Simulation summary

1. cubic CdLu₂S₄ (Fd-3m, cubic): HSE06 calculated bandgap energy 2.13 eV; vs lab value: band gap 2.5 eV (powder, 300 K, optical)
2. tetragonal Cd₂MgSb₂ (P4₂/nmc, tetragonal): r²SCAN+rVV10 shear modulus 17 GPa, Young's modulus 46 GPa
3. AlN (Fm-3m): HSE06 calculated minimum direct band gap 7.26 eV; vs lab value: AlN (F-43m): smallest direct gap 5.93 eV (film, spectroscopic ellipsometry)
4. orthorhombic PtGeP₂ (Pbcn, orthorhombic): r²SCANh E_f -0.50 eV per atom
5. tetragonal SnIn₂MgP₄ (I-42m, tetragonal): r²SCAN electronic dielectric permittivity ε_el (r2SCAN meta-GGA) 8.80
6. Hf3TiAl3 (P6mm): r²SCAN α_V/3 at 300 K (r2SCAN, full QHA) 8.0 ×10⁻⁶ K⁻¹, absolute ratio of negative- to positive-Grüneisen mode contributions to thermal expansion at 300 K, calculated with r²SCAN 0.00 %
7. Be3SiO5 (P-1): HSE06 calculated minimum direct band gap 7.56 eV
8. orthorhombic Sc₃ON (Fddd, orthorhombic): r²SCAN shear modulus 86 GPa, Young's modulus 213 GPa
9. hexagonal V₆ON₅ (10-12) (P-62m, hexagonal): PBEsol surface energy γ 4.07 J m⁻²
10. orthorhombic OsRu₂Ti₃P₃ (121) (Pnma, orthorhombic): r²SCAN+rVV10 vacuum work function 4.32 eV
11. trigonal CoFe₃Si₄ (P3, trigonal): PBEsol, harmonic minimum PBEsol ω_opt at Γ (< 0 if imaginary) 164 cm-1, highest Γ-point phonon frequency without LO-TO splitting (PBEsol) 479 cm-1, PBEsol frequency of the softest cell-doubling mode (negative values denote imaginary modes) 94 cm-1, most negative phonon frequency (PBEsol, 0 if no imaginary modes) 0 cm-1, maximum lattice vibrational frequency at the PBEsol level 482 cm-1, ⟨ω_ph⟩ from PBEsol 300 cm-1
12. cubic Sn₂Rb₂Te₃ (I2₁3, cubic): r²SCAN mass per unit volume 3.78 g/cm3, energy relative to competing phases 94 meV/atom, cohesion energy 2.78 eV per atom
13. Pb2GeS4 (P21): r²SCAN+rVV10 incompressibility 28 GPa
14. rhombohedral ordered GeSe₀.₅S₀.₅ (R3m, rhombohedral): r²SCAN+rVV10 E_f -0.19 eV per atom
15. tetragonal Be₄MgTeSe₄ (I-4, tetragonal): r²SCAN electronic dielectric permittivity ε_el (r2SCAN meta-GGA) 5.60
16. tetragonal AlCdCuAgSe₄ (I-4, tetragonal): r²SCAN+rVV10, from the optical spectrum Drude plasma frequency 2.34 eV
17. FeCoGe2 (P21): r²SCAN incompressibility 143 GPa
18. monoclinic Ca₄O₂F₆ (C2/m, monoclinic): r²SCAN+rVV10 mean atomic volume 13.1 Å³/atom
19. La3Cu3BiAs3 (R3c), (12-32) surface: r²SCAN (remark: may be polar) surface energy γ 0.95 J m⁻²
20. triclinic Ti₃Cr₂GeO₁₁ (P-1, triclinic): r²SCAN+U, with HSE06's ε∞ highest zone-centre vibrational frequency including the LO shift 869 cm-1, static birefringence Δn(0) 1.90
21. GaAlN2 (I-42d): r²SCAN+rVV10 shear modulus 121 GPa, Young's modulus 304 GPa
22. AlTiNbO6 (P42nm): r²SCAN mean atomic volume 10.3 Å³/atom
23. rhombohedral BiPrO₃ (R3c, rhombohedral): PBEsol, with HSE06's band energies electron weighted mobility μ_w (mobility × DOS mass^(3/2)) 62 cm2/V·s, electron mobility along the c axis 15 cm2/V·s
24. monoclinic InNaSb₂ (P2₁, monoclinic): r²SCAN+rVV10 mass per unit volume 4.89 g/cm3, energy relative to competing phases 58 meV/atom, cohesion energy 2.60 eV per atom